1. alunite (KAl3S2O14H6): B3LYP G_iso 43.8 GPa, orientation-averaged Young's modulus 103 GPa, ν_iso 0.174, C11 170 GPa, C12 41.9 GPa, C13 17.9 GPa
2. rock-salt EuS (space group Fm-3m): revPBE+D3 G_iso 42.7 GPa, orientation-averaged Young's modulus 102 GPa, ν_iso 0.196, C11 162 GPa, C12 2.8 GPa, C13 2.8 GPa; vs expt.: C11 = 130 GPa (ultrasonic velocity), C12 = 11 GPa (cubic, 77 K)
3. lithium azide (LiN3) (space group C2/m): r2SCAN0 G_iso 18.8 GPa, orientation-averaged Young's modulus 48.8 GPa, ν_iso 0.300, C11 76.3 GPa, C12 21.9 GPa, C13 15.9 GPa
4. B2 nickel monoaluminide (space group Pm-3m): B3LYP G_iso 73.6 GPa, orientation-averaged Young's modulus 191 GPa, ν_iso 0.298, C11 218 GPa, C12 128 GPa, C13 128 GPa; vs expt.: shear modulus = 71.5 GPa (B2, 298 K), Young's modulus = 188 GPa (polycrystal, 298 K), Poisson's ratio = 0.313 (298 K), C11 = 212 GPa (B2, single crystal, 298 K), C12 = 137 GPa